Calculated properties

compound & symmetry & method & volume [Å³ per atom] & experiment \\
\hline
Ca$_{2}$LaNbO$_{6}$ & C2/m, #12 & r2SCAN & 14 & - \\
MnCo2Pd3Ni9 & Cm & PET-OMat-S (machine-learned potential) & 12 & - \\
ScInSe2 & R3m & r2SCAN & 26 & - \\
La$_{2}$Pt$_{2}$SiGe$_{3}$ & Amm2, #38 & PBEsol & 20 & - \\
WCo$_{5}$Al$_{4}$ & P4/mmm, #123 & r2SCAN & 12 & - \\
Ga$_{5}$As$_{3}$Sb$_{2}$ & I-4m2, #119 & HISS & 25 & - \\
CaYPt4Sn2 & P-6m2 & PBEsol & 20 & - \\
Ca$_{9}$TeSe$_{2}$C$_{9}$ & P-62m, #189 & r2SCAN & 20 & - \\
CaAsP & Pm, #6 & optB88-vdW & 22 & - \\
Mg3IrCu2 & P-3m1 & r²SCAN+SOC & 15 & - \\
KNaLiNiO$_{2}$ & I-4m2, #119 & r2SCAN & 15 & - \\
CsKNa2TeSe & Pm & PBEsol & 34 & - \\
ZnSnO$_{3}$ (zinc tin trioxide) & R-3c, #167 & MACE-MPA-0 (machine-learned potential) & 12 & - \\
Cs$_{2}$AgRhF$_{6}$ & Fm-3m, #225 & HSE06 & 18 & - \\
Y$_{2}$HfO$_{5}$ & Cmcm, #63 & MACE-MPA-0 (machine-learned potential) & 16 & - \\
Sr$_{2}$Pt$_{2}$Al$_{3}$ & C2/m, #12 & PBEsol & 22 & - \\
Hf$_{3}$TaSiGe & Aem2, #39 & PBEsol & 18 & - \\
Ba$_{2}$SrCu$_{3}$As$_{3}$ & R32, #155 & PBEsol & 23 & - \\
La2AuGe & P4/mmm & PBEsol & 25 & - \\
SrTa$_{2}$O$_{6}$ (strontium metatantalate) & P-31m, #162 & r²SCAN+rVV10 & 14 & SrTa2O6 (Pnma): volume 13.12 Å³/atom (diffraction) \\
InBP$_{2}$ & R3m, #160 & r2SCAN & 18 & - \\
Co4Pt4Ni & I4/mmm & EAM (force field) & 13 & - \\
CrGe (chromium monogermanide) & P6/mmm, #191 & r2SCAN & 15 & - \\
La2YSbP & Pmc21 & PBEsol & 27 & - \\